First-principles data

Formula; Symmetry; System; Method; Remark; Result; observed
NaAg2Cl3; I4/mmm; -; PET-OMAD-S+D3(BJ) (machine-learned potential); without LO-TO splitting; top optical phonon 221 cm⁻¹; -
ZrPtIn; F-43m; substitutional cobalt impurity at the platinum site (Co_{Pt}), substituted fraction x = 1/8; HSE; doubtful: the average over energy may be far from the value at the Fermi level itself, and can even change the other way; density of states within about 0.4 eV of the Fermi level 1.008 states/eV per atom; -
Ca2Pt2Cd; Immm; -; r²SCAN; -; volume 22 Å³ per atom; -
Sn2Pt3SSe9; P3m1; -; optB88-vdW; -; computed gap between filled and empty levels 0.000 eV; -
HfZrC; P3m1; substitutional oxygen impurity at the carbon site (O_{C}), substituted fraction x = 1/9; r2SCAN+D3(BJ)-ATM; -; substitution energy -3.5 eV; -
CdAl4As4Se(11-20) surface; R3m; 8.1 Å thin film; HSE; -; computed smallest direct gap 2.193 eV; -
Hf4S2Se5Te; P3m1; -; HSEsol; -; density of states within about 0.4 eV of the Fermi level 0.103 states/eV per atom; -
cubic barium silicide; -; -; HISS; -; "computed widest gap near the Fermi level 0.497 eV; computed gap between filled and empty levels 0.497 eV"; BaSi2 (Pnma): band gap 1.24 eV (diffuse reflectance)
CuAu-ordered copper indium disulfide; P-4m2; substitutional phosphorus impurity at the indium site (P_{In}), substituted fraction x = 1/8; HSE; -; "computed widest gap near the Fermi level 1.183 eV; computed gap between filled and empty levels 1.183 eV"; undoped CuInS2 (chalcopyrite, I-42d): band gap 1.55 eV
BaCaZn(100) surface; I4mm; 13.5 Å thin film; GGA-PBEsol; -; density of states within about 0.2 eV of the Fermi level 1.004 states/eV per atom; -
Sc2SbSe(11-20) surface; R-3m; 9.9 Å thin film; GGA-PBEsol; -; density of states within about 0.2 eV of the Fermi level 0.507 states/eV per atom; -
Mg2CdS3; Fdd2; (010) surface, 18.1 Å film; HSE; -; computed band gap 3.6 eV; -
Al2PAs; -; film, in (110) orientation,, approximately 8 Å thick, with N on the outermost As sites; HSE; -; computed band gap 1.8 eV; -
LaRh4Ge2(100) surface; P42/mnm; 11.6 Å thin film; r2SCAN+SOC; doubtful: it includes the strain energy of another functional's geometry; surface energy 1.8 J/m²; -
La2MnIr3; R-3m; -; HSE; -; "density of states within about 0.4 eV of the Fermi level 0.486 states/eV per atom; spin polarisation near the Fermi level 4.63 %; largest spin moment on one atom 4.164 μB"; -
Ba2BiTaO6; R-3; Na substituting for Ba, 1 in 6; HSE; doubtful: it includes the strain energy of another functional's geometry; substitution energy 4.1 eV; -
B2 ruthenium monosilicide; -; -; optB88-vdW; -; density of states within about 0.4 eV of the Fermi level 0.156 states/eV per atom; -
PdAg4Sn; C2/m; (100) surface, 8.6 Å film; TM; doubtful: it includes the strain energy of another functional's geometry; surface energy 1.2 J/m²; -
ZrMo2N3; P63/mcm; -; r²SCAN; -; density of states within about 0.4 eV of the Fermi level 0.455 states/eV per atom; -
SrCaGe; P4/nmm; -; MACE-MPA-0 (machine-learned potential); -; energy of formation -0.6 eV per atom; -
Pd3Au4Cu; C2/m; neutral Pd vacancy (next to 8 Au and 4 Pd), 32-atom cell, from the pure elements; vdW-DF-cx; doubtful: it includes the strain energy of another functional's geometry; defect formation energy 1.5 eV; -
MgSc4Ag; P4/mmm; (110) surface, 9.2 Å film; HSE12; -; computed band gap 0.0 eV; -
Ca5Ge3; I4/mcm; substitutional aluminum impurity at the germanium site (Al_{Ge}) (9-fold site), substituted fraction x = 1/12; TM; doubtful: it includes the strain energy of another functional's geometry; substitution energy 1.6 eV; -
CdSn3Se4(10-10) surface; R-3m; 6.0 Å thin film; HISS; -; ionization potential 5.1 eV; -